Calculated properties

Q: What does r²SCAN give for S substituting for O (site 2 of 5) in monoclinic Lu2O3 [C2/m] (1 in 18)?
A: The computed widest gap near the Fermi level is 3.841 eV and the computed gap between filled and empty levels is 3.841 eV.
Measurements on undoped Lu2O3 (cubic, Ia-3) find a band gap of 5.8 eV.

Task: estimate the HSE06 result for stannite SnZnAg<sub>2</sub>Te<sub>4</sub>.
Answer: computed widest gap near the Fermi level 0.413 eV and computed gap between filled and empty levels 0.413 eV

Task: estimate the vdW-DF3-opt2 result for B<sub>4</sub>PAs<sub>2</sub>Sb [Cm].
Answer: computed widest gap near the Fermi level 0.797 eV and computed gap between filled and empty levels 0.797 eV

Q: What does HSE06 give for Ga<sub>4</sub>CaO<sub>7</sub> [C2/c]?
A: The computed widest gap near the Fermi level is 4.452 eV and the computed gap between filled and empty levels is 4.452 eV.

Task: estimate the TM result for YCaO<sub>2</sub>Cl [C2/m].
Answer: computed widest gap near the Fermi level 3.989 eV and computed gap between filled and empty levels 3.989 eV

Task: estimate the HSE06 result for an arsenic-on-aluminum substitution (As<sub>Al</sub>) (next to 3 C) in Al<sub>6</sub>C<sub>3</sub>N<sub>2</sub> [R-3m] (1 in every 18 substituted) (remark: doubtful).
Answer: computed widest gap near the Fermi level 2.689 eV and net spin moment of the cell 0.000 μB

Q: What does PBE0 give for neutral lithium in an interstitial position (Li<sub>i</sub>) in Al<sub>6</sub>GaBN<sub>8</sub> [F-43m] (32-site supercell) (remark: doubtful)?
A: The computed widest gap near the Fermi level is 2.660 eV, the net spin moment of the cell is 0.500 μB and the largest spin moment on one atom is 0.137 μB.

Task: estimate the HSE06 result for Ge substituting for Ga (site 1 of 2) in BaGa4O7 [Pmn21] (6.25% Ge).
Answer: computed widest gap near the Fermi level 4.181 eV and computed gap between filled and empty levels 0.000 eV

Q: What does HSE06 give for an antimony-on-tellurium substitution (Sb<sub>Te</sub>) (site 4 of 5) in ordered Mg<sub>0.2</sub>Cd<sub>0.8</sub>Te [R3m] (1 in every 20 substituted) (remark: doubtful)?
A: The computed widest gap near the Fermi level is 1.403 eV.

Task: estimate the DD-r²SCANH result for a palladium-on-silicon substitution (Pd<sub>Si</sub>) in Mg<sub>2</sub>SiO<sub>4</sub> [Cmc2<sub>1</sub>] (dopant: Pd, 25%).
Answer: computed widest gap near the Fermi level 4.641 eV and computed gap between filled and empty levels 4.641 eV
Experimentally, undoped Mg2SiO4 (forsterite, Pnma) has a band gap of 7.8 eV.

Task: estimate the B3PW91 result for CrCa<sub>2</sub>N<sub>3</sub> [P-1].
Answer: computed widest gap near the Fermi level 2.400 eV and computed gap between filled and empty levels 2.400 eV

Task: estimate the r²SCAN+D3(BJ) result for a neutral Bi-on-Se antisite (next to 6 Ba) in Ba2Bi2Se5 [P-3m1] (36-atom cell).
Answer: computed widest gap near the Fermi level 0.438 eV and computed gap between filled and empty levels 0.000 eV

Q: What does HSE06 give for a silver-on-lead substitution (Ag<sub>Pb</sub>) (8-fold site) in antiferroelectric ZrPbO<sub>3</sub> (1 in every 8 substituted)?
A: The computed widest gap near the Fermi level is 3.119 eV, the computed gap between filled and empty levels is 0.772 eV, the net spin moment of the cell is 1 μB and the largest spin moment on one atom is 0.237 μB.

Q: What does HSE06 give for neutral oxygen in an interstitial position (O<sub>i</sub>) in Zn<sub>5</sub>Cd<sub>2</sub>S<sub>5</sub>Se<sub>2</sub> [R3m] (42-site supercell)?
A: The computed widest gap near the Fermi level is 2.377 eV and the computed gap between filled and empty levels is 2.377 eV.

Q: What does r²SCAN give for a neutral Si-on-Ge antisite (site 8 of 8) in Ge2Si [Pmm2] (48-atom cell)?
A: The computed widest gap near the Fermi level is 0.551 eV and the computed gap between filled and empty levels is 0.551 eV.

Q: What does M11 give for FeNa<sub>2</sub>Br<sub>4</sub> [Cmmm]?
A: The computed widest gap near the Fermi level is 9.435 eV, the computed gap between filled and empty levels is 9.435 eV and the largest spin moment on one atom is 3.734 μB.

Q: What does r²SCAN give for Mo substituting for V in B-V2O5 [C2/c] (1 in 12)?
A: The computed widest gap near the Fermi level is 1.481 eV and the computed gap between filled and empty levels is 0.071 eV.
When undoped V2O5 (orthorhombic alpha-V2O5, Pmmn) is measured, the optical gap is 2.47 eV (powder, UV-Vis absorption).

Q: What does HSE06 give for Cl substituting for S (4-fold site) in Ba2Cu3VS6 [C2/c] (1 in 12)?
A: The computed widest gap near the Fermi level is 1.300 eV, the computed gap between filled and empty levels is 1.300 eV, the net spin moment of the cell is 1 μB and the largest spin moment on one atom is 1.037 μB.

Task: estimate the LDA result for a neutral lead monovacancy (V<sub>Pb</sub>) (site 2 of 4) in Pb<sub>7</sub>S<sub>5</sub>Se<sub>2</sub> [P-1] (28-site supercell).
Answer: computed widest gap near the Fermi level 0.644 eV and computed gap between filled and empty levels 0.000 eV

Q: What does r²SCAN give for an antimony-on-nickel substitution (Sb<sub>Ni</sub>) in HNiOCl [Cm] (1 in every 9 substituted)?
A: The computed widest gap near the Fermi level is 2.174 eV and the computed gap between filled and empty levels is 0.000 eV.

Task: estimate the HSE06 result for Pb<sub>6</sub>S<sub>5</sub>Se [Pmmm].
Answer: computed widest gap near the Fermi level 0.848 eV and computed gap between filled and empty levels 0.848 eV

Q: What does SCAN+rVV10 give for Hg substituting for In (site 1 of 2) in YScIn2N4 [P4mm] (1 in 8) (remark: doubtful: the moment doesn't fit the electron count, so bands are partly filled on this k-mesh)?
A: The computed widest gap near the Fermi level is 0.293 eV and the computed gap between filled and empty levels is 0.000 eV.

Q: What does HSE06 give for a tellurium-on-chlorine substitution (Te<sub>Cl</sub>) (site 3 of 4) in SrCl<sub>4</sub> [P-1] (1 in every 24 substituted) (remark: doubtful)?
A: The computed widest gap near the Fermi level is 1.575 eV.

Task: estimate the DD-r²SCANH result for a ruthenium-on-zinc substitution (Ru<sub>Zn</sub>) in ilmenite-type TiZnO<sub>3</sub> [R-3] (1 in every 8 substituted).
Answer: computed widest gap near the Fermi level 2.891 eV and computed gap between filled and empty levels 2.891 eV
Experiment gives undoped TiZnO3 (R-3) a band gap of 3.1 eV.